Calculated properties

We ran PBE on TiMoN₂O₂ in C2/m, monoclinic ((010) biaxial strain, ε = +0.5%) and found that its calculated band gap is 1.45 eV. We ran PBE on HfTi₃O₈ in P2/m, monoclinic ((001) biaxial strain, ε = -2.4%) and found that its cell volume per atom is 11.0 Å3/atom. When InP (indium phosphide) in P6̄m2, hexagonal is calculated with PET-OMAD-S (machine-learned potential), the incompressibility is 70 GPa. In experiments on InP (F-43m), the bulk modulus is 71.1 GPa. We ran r2SCAN on MnFe₃ in Pm3̄m, cubic and found that its ΔE_f is 0.13 eV per atom. When Hg₃Zn₂S₃Se₂ in R3m, rhombohedral is calculated with SevenNet-l3i5 (machine-learned potential), the cell volume per atom is 25.7 Å3/atom. When ZrSiO₄ (zirconium silicate) in C2/m, monoclinic is calculated with PBEsol, the cell volume per atom is 12.1 Å3/atom. As measured, ZrSiO4 (I41/amd) has a volume of 10.94 Å³/atom (diffraction). We ran PET-OMAD-S (machine-learned potential) on Sn7Ge in P-43m (+1.5% biaxial strain in the (110) plane) and found that its strain energy per atom is 3.334 meV/atom and its average of the two in-plane principal stresses (tension taken as positive) is 1.075 GPa. When GeSi₅N₈ in R3̄m, rhombohedral is calculated with GFN1-xTB (tight binding), the cell volume per atom is 9.2 Å3/atom. When HfWO₄ in P2₁, monoclinic ((001) biaxial strain, ε = -1.5%) is calculated with PET-MAD-S 1.6 (machine-learned potential), the strain energy per atom is 6.255 meV/atom and the average of the two in-plane principal stresses (tension taken as positive) is -5.996 GPa. We ran PBE on B5AlN6 in R3 and found that its cell volume per atom is 6.7 Å3/atom. When cubic perovskite calcium titanate is calculated with PBEsol (remark: doubtful), the harmonic average of the effective mass of holes over crystal directions is 1.122 m_e. We ran r2SCAN+rVV10 on ZrMoSe₃Te in P3m1, trigonal ((0001) biaxial strain, ε = -2.4%) and found that its lattice strain Δd/d_0 of the (0001) planes is 1.343 %. When Zr₂Al in I4/mcm, tetragonal is calculated with PBEsol, the cell volume per atom is 20.4 Å3/atom. We ran mBJ on HAlO₂ in Cmc2₁, orthorhombic ((010) biaxial strain, ε = +1.6%) and found that its average electron effective mass is 0.46 m_e. When an ultrathin sheet of NbS₂ (niobium disulfide) is calculated with PBEsol, the electronic density of states near the Fermi level (within about 0.2 eV) is 0.839 states/eV per atom and the average in-plane Young's modulus of the sheet is 94.30 N/m. When In2GeSiO7 in Cm (-1% uniaxial strain along [100]) is calculated with PBEsol, the strain energy per atom is 0.454 meV/atom and the stress along the uniaxial loading direction (positive for tension) is -0.990 GPa. We ran PBE on an ultrathin sheet of CdPbO₂ (remark: doubtful) and found that its ionization energy is 3.91 eV. We ran AM05 on AuAg₃In₃Ga in Amm2, orthorhombic and found that its electronic density of states near the Fermi level (within about 0.2 eV) is 0.301 states/eV per atom. We ran PBE on LaH₂F in P6/mmm, hexagonal (ε_[112̄0] = +2%, uniaxial) and found that its mean electronic dielectric constant ε_∞ is 3.832. We ran PBEsol on Ag₇In₅ in Imm2, orthorhombic (under uniaxial strain of +2.4% in the [100] direction, other dimensions fixed) and found that its electronic density of states near the Fermi level (within about 0.4 eV) is 0.269 states/eV per atom and its stress along the uniaxial loading direction (positive for tension) is 2.328 GPa. We ran PBEsol on a sheet of ReMoS4 (+1.6% uniaxial strain in its plane, at right angles to a shortest lattice vector) and found that its a-axis lattice constant is 3.075 angstrom, its b-axis lattice constant is 5.543 angstrom, its avg. NN distance r_NN is 2.380 angstrom, its thickness d from the bottommost to the topmost atom is 3.277 angstrom, its smallest first-neighbour distance of molybdenum is 2.387 angstrom and its largest Mo–ligand distance in the first coordination shell is 2.454 angstrom. We ran PBEsol on Fe₂Co₃Pt in Cmmm, orthorhombic (ε_[001] = -3%, uniaxial) and found that its largest Pt–ligand distance in the first coordination shell is 2.888 angstrom and its average transverse strain is 1.170 %. We ran PBE0@PBE on Ge₄SSe₂Te in Pm, monoclinic (ε_[010] = -1%, uniaxial) and found that its calculated direct gap E_g,dir is 1.829 eV. When MoSiAs in P4/nmm, tetragonal is calculated with PBE, the incompressibility is 160 GPa. We ran PBE+D3(BJ) on NbWS₂Se₂ in P6̄m2, hexagonal ((0001) biaxial strain, ε = +2%) and found that its lattice strain Δd/d_0 of the (0001) planes is -0.691 %. When B₃N₂P in Imm2, orthorhombic is calculated with r2SCAN, the average electron effective mass is 0.33 m_e. We ran r2SCAN on Ca₂AsH in P6̄m2, hexagonal (at 6 GPa) and found that its cell volume per atom is 25.1 Å3/atom. We ran r2SCAN on HfZrO₄ (HZO) in P4̄m2, tetragonal (remark: doubtful: it includes the strain energy of another functional's geometry) and found that its ΔE_f is -3.82 eV per atom. When GaSBr in Pmmn, orthorhombic (ε_[010] = -3.6%, uniaxial) is calculated with PBE+D3(BJ), the a-axis lattice constant is 3.563 angstrom, the b-axis lattice constant is 4.871 angstrom, the unit cell dimension c is 7.899 angstrom, the density ρ is 4.401 g/cm³, the avg. NN distance r_NN is 2.477 angstrom and the smallest first-neighbour distance of sulfur is 2.437 angstrom. When Be₂Ir₄GaAl in R3̄m, rhombohedral ((0001) biaxial strain, ε = -1.6%) is calculated with LDA, the electronic density of states near the Fermi level (within about 0.2 eV) is 0.270 states/eV per atom. We ran PBE on delta-TaN in Fm-3m and found that its Fermi-surface average of v_F is 10.30 10⁵ m/s. We ran SevenNet-l3i5 (machine-learned potential) on HfNbVSi₆ in P2, monoclinic and found that its cell volume per atom is 14.6 Å3/atom.